First-principles data

formula  space group  system  method  remark  result  experimental value
4H-ZnS  -  -  hybrid DFT (HSE06)  -  calculated smallest direct gap 3.280 eV  band gap = 3.85 eV (4H)
Mn3NiCu2Al6  P2/m, #10  P = 6 GPa  SCAN  -  calculated band gap 0.0 eV  -
InGaAs2  Cm, #8  -  PET-OMat-S (machine-learned potential)  -  volume 27 Å³ per atom  -
NaPt2S3  R-3m, #166  -  GW (G0W0@PBEsol)  -  calculated band gap 1.7 eV  -
VSeTe  R3m, #160  -  optB88-vdW  -  volume 23 Å³ per atom  -
Ta4NbCr3C4  Pm, #6  -  DFT (PBEsol)  -  density of states within about 0.4 eV of the Fermi level 0.550 states/eV per atom  -
In4AuSb5  Cm, #8  -  PET-OMat-S (machine-learned potential)  -  energy of formation 0.0 eV per atom  -
Ge3Si  C2/m, #12  (100) in-plane biaxial strain of +1.6%  DFT (PBEsol)  without LO-TO splitting  top optical phonon 430 cm⁻¹  -
Pb2TiVO6  P4/mmm, #123  -  SevenNet-l3i5 (machine-learned potential)  -  bulk modulus 163 GPa  -
V2Al  P4_2/mnm, #136  (001) in-plane biaxial strain of -3.6%  PET-OMat-S (machine-learned potential)  -  volume 14 Å³ per atom  -
chalcopyrite AgGaTe2  -  -  WC  -  calculated band gap 0.3 eV  band gap = 1.32 eV
GeO  Cmc2_1, #36  -  HSE06@PBE  -  calculated smallest direct gap 3.163 eV  -
TaGe  P63/mmc  -  DFT (PBE)  -  density of states within about 0.2 eV of the Fermi level 0.816 states/eV per atom; mean Fermi velocity 4.004 10⁵ m/s  -
WTi3O8  C222  -  SevenNet-0 (machine-learned potential)  -  shear modulus (Hill average) 39.19 GPa; Young's modulus (Hill average) 108.8 GPa  -
Cd5Zn3S8  Cm, #8  -  DFT (PBE)  -  energy of formation -0.7 eV per atom  -
AgAuHgSiTe4  I-4  -  DFT-LDA  -  lattice constant a 6.242 Å; lattice constant c 12.19 Å; density 7.298 g/cm³; mean distance to the nearest neighbour 2.617 Å  -
NbMoO5  Amm2, #38  -  DFT (PBE)  -  energy of formation -2.3 eV per atom  -
SnGe7Si4  P3m1, #156  (0001) in-plane biaxial strain of +3%  BLYP  -  calculated band gap 0.0 eV  -
WSeS  -  sheet, +2.25% uniaxial strain along a shortest lattice vector, other dimensions held  HSE06@PBE  doubtful  ionization potential 5.4 eV  -
AlGaAs2  Cc, #9  -  GFN1-xTB (tight binding)  -  volume 23 Å³ per atom  -
YAgTe2  P-42_1m, #113  +1% strain applied along the [110] axis  MACE-MPA-0 (machine-learned potential)  -  energy relative to the unstrained cell 0.554 meV/atom; uniaxial stress, positive in tension 0.584 GPa  -
ScTeCl  -  two-dimensional (2D) nanosheet, uniaxial Δa/a_0 = +2%, with a the shortest lattice vector  PW91  -  ionization potential 7.0 eV  -
B1 InN  -  P = 12 GPa  DFT (PBE)  without LO-TO splitting  top optical phonon 310 cm⁻¹  InN (F-43m): highest zone-centre phonon = 457 cm⁻¹ (film, Raman scattering)
TiVO4  I-4m2, #119  F222 before optimization  hybrid DFT (HSE06)  -  largest spin moment on one atom 0.893 μB  -